## PbNaAgSnSe4 (C2), pressure: 2 GPa
DFT-r2SCAN results
harmonic average of the effective mass of holes over crystal directions: 0.465 mₑ

## La6PdNi12Ag4 (Im-3m)
DFT-PBE results
magnetic moment: 0.00 μB per atom

## SrBrI, sheet
HSE06@PBE results
computed bandgap: 5.49 eV

## NbW2GeSi5 (Cm)
rev-vdW-DF2 results
mean atomic volume: 14.4 Å3/atom

## NaNO3 (R32), shear strain of +2.25% between the [1-100] and [0001] directions
DFT-PBE results
computed smallest valence-to-conduction band gap at the same k-point: 3.349 eV

## Ga2SeS (P3m1), -1.5% (0001) biaxial strain
PBE+D3(BJ) results
out-of-plane strain normal to (0001): 0.788 %

## ZrO2 (P42/nmc)
DFT (LDA) results
mean atomic volume: 10.8 Å3/atom
measured: volume 11.16 Å³/atom (diffraction)

## Ta2Nb4C3 (Cm)
SevenNet-0 (machine-learned potential) results
wavenumber of the lowest-lying optical phonon at the Brillouin zone centre (negative if imaginary): 94.88 cm⁻¹

## PbI2, nanosheet
rSCAN results
electron affinity (EA): 3.86 eV

## Cs3Ag2Cl5 (P4/mmm)
DFT (LDA) results
remark: doubtful
harmonic average of the effective mass of holes over crystal directions: 1.031 mₑ

## WMo3C4 (P6_3/mmc), -2.4% (0001) biaxial strain
DFT-r2SCAN results
average DOS within approximately ±0.4 eV of the Fermi level: 0.295 states/eV per atom
strain energy: 27.03 meV/atom
half-trace of the in-plane stress tensor (compression negative): -18.08 GPa

## Fe6SnGe2Si3 (P3m1)
SevenNet-0 (machine-learned potential) results
mean atomic volume: 14.0 Å3/atom

## Sb2OTe2, nanosheet, under an in-plane biaxial strain of -0.75%
DFT-PBE results
computed smallest valence-to-conduction band gap at the same k-point: 0.941 eV

## rock-salt TiN (Fm-3m), under uniaxial strain of -0.5% in the [110] direction
PET-OMAD-S (machine-learned potential) results
strain energy: 0.278 meV/atom
σ_uniaxial (tensile > 0): -1.917 GPa

## Hg4SeTe3 (P-4m2)
DFT-PBE results
wavenumber of the lowest-lying optical phonon at the Brillouin zone centre (negative if imaginary): 13.69 cm⁻¹

## MgGeN2 (R3m)
PET-OMat-S (machine-learned potential) results
VRH shear modulus G: 69.96 GPa
Young's modulus (Voigt–Reuss–Hill average): 176.9 GPa
second-order elastic constant C11: 239.1 GPa
second-order elastic constant C12: 84.04 GPa
second-order elastic constant C13: 49.19 GPa
second-order elastic constant C33: 283.9 GPa

## W3Re (Immm), under uniaxial strain of +3% in the [001] direction
EAM (force field) results
mean atomic volume: 15.4 Å3/atom

## Ca2SrP2O8 (R-3m), under uniaxial strain of +3.6% in the [0001] direction
vdW-DF-cx results
computed bandgap: 5.39 eV

## In3AlGa2Se6, nanosheet, under an in-plane biaxial strain of +4.8%
DFT-PBEsol results
average nearest-neighbor distance: 2.586 angstrom
vertical height h between the lowest and highest atoms: 4.921 angstrom
shortest Se–neighbor distance in the first coordination shell: 2.515 angstrom
largest Se–ligand distance in the first coordination shell: 2.673 angstrom

## Sn2Te3S (Cm), +3% biaxial strain in the (010) plane, other dimensions held
r2SCAN+D3(BJ) results
average nearest-neighbor distance: 2.812 angstrom
shortest Te–neighbor distance in the first coordination shell: 2.916 angstrom
largest Te–ligand distance in the first coordination shell: 3.989 angstrom

## BaSrSi4 (P2/m)
DFT (LDA) results
wavenumber of the lowest-lying optical phonon at the Brillouin zone centre (negative if imaginary): 102.8 cm⁻¹

## LaTiAl4 (P6/mmm), under uniaxial strain of +4.5% in the [11-20] direction
PET-MAD-S 1.6 (machine-learned potential) results
wavenumber of the lowest-lying optical phonon at the Brillouin zone centre (negative if imaginary): 110.3 cm⁻¹

## PbSbAsO6 (P312), biaxially strained by +2% in the (0001) plane, cell otherwise fixed
DFT-PBE results
remark: without LO-TO splitting
highest Γ-point phonon frequency: 633 cm⁻¹

## SnZnS2 (P4/mmm)
MACE-MPA-0 (machine-learned potential) results
mean atomic volume: 20.9 Å3/atom

## monoclinic MnV2O6, -1% (010) biaxial strain
PET-OMat-S (machine-learned potential) results
strain energy: 0.792 meV/atom
half-trace of the in-plane stress tensor (compression negative): -1.115 GPa

## half-Heusler MgNiBi (F-43m)
SevenNet-l3i5 (machine-learned potential) results
mean atomic volume: 20.6 Å3/atom

## Zr3N4 (I-43d)
SevenNet-0+D3(BJ) (machine-learned potential) results
remark: without LO-TO splitting
highest Γ-point phonon frequency: 728 cm⁻¹

## BaMnSb2 (I4/mmm), -1.2% (001) biaxial strain
DFT-PBE results
remark: not the ground state
average DOS within approximately ±0.2 eV of the Fermi level: 0.773 states/eV per atom
spin polarization near EF: -26.78 %
largest single-site spin moment (m_max): 3.851 μ_B
strain energy: 2.076 meV/atom
half-trace of the in-plane stress tensor (compression negative): -0.913 GPa
measured: BaMnSb2 (I4/mmm): ordered moment 3.95 μB (for Mn, at 4 K, by neutron diffraction, on a single crystal)

## CdSnSb2 (P3m1), under uniaxial strain of +3% in the [0001] direction
SevenNet-0 (machine-learned potential) results
strain energy: 3.296 meV/atom
σ_uniaxial (tensile > 0): 1.022 GPa

## TeMoO6 (Pmm2)
DFT-PBE results
lattice constant a: 3.808 angstrom
b-axis length: 7.605 angstrom
unit-cell edge length c: 3.888 angstrom
density ρ: 4.713 g/cm^3
average nearest-neighbor distance: 1.865 angstrom

## AgI (Fm-3m)
DFT-PBEsol results
density ρ: 7.280 g/cm^3
average nearest-neighbor distance: 2.992 angstrom
lattice constant a: 5.983 angstrom
mean distance between the iodine site and the 6 closest atoms: 2.992 angstrom
measured: AgI (β): density 5.67 g/cm³ (β form or βγ mixture at ordinary temperature)

## Zr4C3N (Pm-3m)
DFT-r2SCAN results
formation energy: -1.34 eV atom⁻¹